First-principles data

optB86b-vdW predicts that TiV2Si2C5 in R3m has an average DOS within approximately ±0.2 eV of the Fermi level of 0.484 states/eV per atom.
DFT-PBEsol gives InCuNiSn in F-43m an average DOS within approximately ±0.2 eV of the Fermi level of 0.501 states/eV per atom and a mean Fermi speed of 7.146 10⁵ m/s.
LAK predicts that ZnSiBi2 in P3m1 has an average DOS within approximately ±0.2 eV of the Fermi level of 0.278 states/eV per atom and a mean Fermi speed of 3.828 10⁵ m/s.
PBE+rVV10L gives MoN in I4/mmm an average DOS within approximately ±0.2 eV of the Fermi level of 0.469 states/eV per atom, a mean Fermi speed of 4.676 10⁵ m/s and a ΔE relative to P63mc of 287.8 meV atom⁻¹.
DFT-PBEsol predicts that Ir2Si in P63/mmc (at 5 GPa) has an average DOS within approximately ±0.2 eV of the Fermi level of 0.468 states/eV per atom.
DFT-PBEsol predicts that IrCuAl2 in P63mc (uniaxial strain ∥ [1-100]: -1.2%) has an average DOS within approximately ±0.2 eV of the Fermi level of 0.398 states/eV per atom, a total energy per atom referenced to zero strain of 1.375 meV atom⁻¹ and a longitudinal stress in uniaxial tension (+) or compression (−) of -2.515 GPa.
DFT-PBEsol gives Nb6CoCu in Pm-3 (at the lattice parameters of Mo6CoCu) (remark: doubtful: the average over energy may be far from the value at the Fermi level itself, and can even change the other way) an average DOS within approximately ±0.2 eV of the Fermi level of 0.900 states/eV per atom.
DFT-PBE gives Co2InSb in P21 (remark: doubtful) an average DOS within approximately ±0.2 eV of the Fermi level of 0.944 states/eV per atom.
revPBE predicts that Ag in Fm-3m has an average DOS within approximately ±0.2 eV of the Fermi level of 0.261 states/eV per atom, a mean Fermi speed of 14.28 10⁵ m/s, a direction-averaged Drude plasma frequency of 9.236 eV and a directionally averaged resistivity–mean free path product of 8.361 10⁻¹⁶ Ω m². Measurements on it find a plasma energy of 9.01 eV (Drude fit by eye to infrared optical constants).
DFT (r2SCAN) gives alpha-Zr (under uniaxial strain of +2% in the [11-20] direction, other dimensions fixed) an average DOS within approximately ±0.2 eV of the Fermi level of 0.863 states/eV per atom, a mean Fermi speed of 3.717 10⁵ m/s, a total energy per atom referenced to zero strain of 4.341 meV atom⁻¹ and a longitudinal stress in uniaxial tension (+) or compression (−) of 2.970 GPa.
DFT-PBEsol gives WMo3 in P4/mmm an average DOS within approximately ±0.2 eV of the Fermi level of 0.545 states/eV per atom, a direction-averaged Drude plasma frequency of 7.922 eV, a basal-plane Drude plasma energy ħω_p of 7.985 eV, a free-carrier plasma energy in the c direction of 7.795 eV, a directionally averaged resistivity–mean free path product of 6.677 10⁻¹⁶ Ω m² and a basal-plane ρλ of 6.595 10⁻¹⁶ Ω m².
DFT-PBEsol predicts that NbMo in Pm-3m has an average DOS within approximately ±0.2 eV of the Fermi level of 0.559 states/eV per atom, a mean Fermi speed of 8.705 10⁵ m/s, a G_VRH of 88.54 GPa, a polycrystalline Young's modulus (Hill) of 235.8 GPa, a stiffness matrix element C11 of 411.4 GPa and a stiffness matrix element C12 of 145.0 GPa.